First-principles data

According to vdW-DF-C09, stannite Cu2HgSnSe4 in I-42m has a volume of 24.6 Å³ per atom. As measured, Cu2HgSnSe4 (I-42m) has a volume of 24.25 Å³/atom (diffraction).
At the DFT (LDA) level, ZnCuO2 in P-4m2, No. 115 (+1% isotropic strain within the (001) plane) shows a volume of 11.1 Å³ per atom.
At the DFT-PBE level, HfAl2CaO6 in R32, No. 155 (at 10 GPa) shows a volume of 9.6 Å³ per atom.
At the PET-OMat-S (machine-learned potential) level, Cd2AsCl in P3m1, No. 156 (at 1.5 GPa) shows a volume of 29.4 Å³ per atom.
According to GFN1-xTB (tight binding), HfSi5C6 in P3m1, No. 156 has a volume of 12.1 Å³ per atom.
According to non-SCC DFTB (tight binding), SiO2 in C222_1, No. 20 (+1% isotropic strain within the (001) plane) has a volume of 14.2 Å³ per atom. When unstrained SiO2 (C2221) is measured, the volume is 15.08 Å³/atom (diffraction).
According to DFT-PBE, Al2Ni5Pt in R-3m, No. 166 (at 6 GPa) has a volume of 11.8 Å³ per atom.
According to PET-MAD-S 1.6 (machine-learned potential), ZrPtSi4 in Amm2 (at 3 GPa) (remark: doubtful: it relaxed to a cell whose proportions differ from the given one's by over 8%) has a volume of 15.0 Å³ per atom.
According to PBE+D3, InTe in C2/m, No. 12 (+0.75% isotropic strain within the (001) plane) (remark: doubtful: it relaxed to a cell whose proportions differ from the given one's by over 8%) has a volume of 33.2 Å³ per atom. Measurements on unstrained InTe (Fm-3m) find a volume of 29.22 Å³/atom (diffraction).
At the DFT-r2SCAN level, Zr3LaSi4 in Pm, No. 6 shows a volume of 19.6 Å³ per atom.
According to MACE-MPA-0 (machine-learned potential), NbTiO4 in Pmma, No. 51 has a volume of 18.5 Å³ per atom.
According to DFT-PBE, spinel GeFe2O4 (uniaxial strain ε = +0.8% along [111]) has a volume of 10.8 Å³ per atom. In the lab, unstrained GeFe2O4 (Fd-3m) shows a volume of 10.63 Å³/atom (diffraction).
At the PBE+U level, Ho5Eu3FeGa3 in P63mc shows a volume of 26.9 Å³ per atom.
According to DFT-r2SCAN, Co9S8 in Fm-3m has a volume of 13.5 Å³ per atom. Measurements on it find a volume of 14.39 Å³/atom (diffraction).
According to r2SCAN+D3(BJ)-ATM, HfZrO4 in Pmmn has a volume of 11.1 Å³ per atom.
According to PBE+D4, diamond (C) has a volume of 5.6 Å³ per atom. In experiments on it, the volume is 5.67 Å³/atom (diffraction).
At the PET-MAD-S 1.6 (machine-learned potential) level, RbC8 in P6/mmm, No. 191 shows a volume of 13.4 Å³ per atom.
According to PET-OMAD-S (machine-learned potential), CaLi2 in I4/mmm has a volume of 27.0 Å³ per atom. Experiment gives CaLi2 (Fd-3m) a volume of 28.94 Å³/atom (diffraction).
According to DFT-PBE, B2 ZnTi has a volume of 15.5 Å³ per atom.
According to PET-MAD-S 1.6+D3(BJ) (machine-learned potential), GaBiSe2Te in R3m, No. 160 has a volume of 26.9 Å³ per atom.
At the rev-vdW-DF2 level, MoWO6 in Amm2, No. 38 (-1.5% isotropic strain within the (001) plane) shows a volume of 12.6 Å³ per atom.
At the DFT-r2SCAN level, GaScP2O8 in P-4, No. 81 (-1% isotropic strain within the (001) plane) shows a volume of 16.8 Å³ per atom.
According to GFN1-xTB (tight binding), In6PAs5 in P3m1 has a volume of 27.8 Å³ per atom.
At the MACE-MPA-0 (machine-learned potential) level, Pt2CuIn in P4/mmm shows a volume of 15.9 Å³ per atom.
At the PET-OMat-S (machine-learned potential) level, ZnCdO2 in P3m1, No. 156 (uniaxial strain ε = +0.75% along [0001]) shows a volume of 14.7 Å³ per atom.
According to DFT-PBEsol, GeSi3O8 in Pmmm has a volume of 8.2 Å³ per atom.
At the PET-OMAD-S (machine-learned potential) level, Sn2SiGe3 in P3m1, No. 156 (+0.75% isotropic strain within the (0001) plane) shows a volume of 26.3 Å³ per atom.
According to DFT-PBEsol, Sn2Cu3Ag3 in Amm2, No. 38 (-0.8% isotropic strain within the (001) plane) has a volume of 16.1 Å³ per atom.
According to PET-OMAD-S+D3(BJ) (machine-learned potential), MoWS4 in P-6m2, No. 187 (+1.5% isotropic strain within the (0001) plane) has a volume of 16.8 Å³ per atom.
At the DFT-PBE level, MnSc3Ge3 in Pnma, No. 62 shows a volume of 18.3 Å³ per atom.
According to DFT-PBEsol, B2 AgMg has a volume of 17.8 Å³ per atom. Measurements on it find a volume of 18.16 Å³/atom (diffraction).
At the optB88-vdW level, Ta2LiRbO6 in Pmm2, No. 25 (uniaxial strain ε = +2% along [100]) shows a volume of 13.0 Å³ per atom.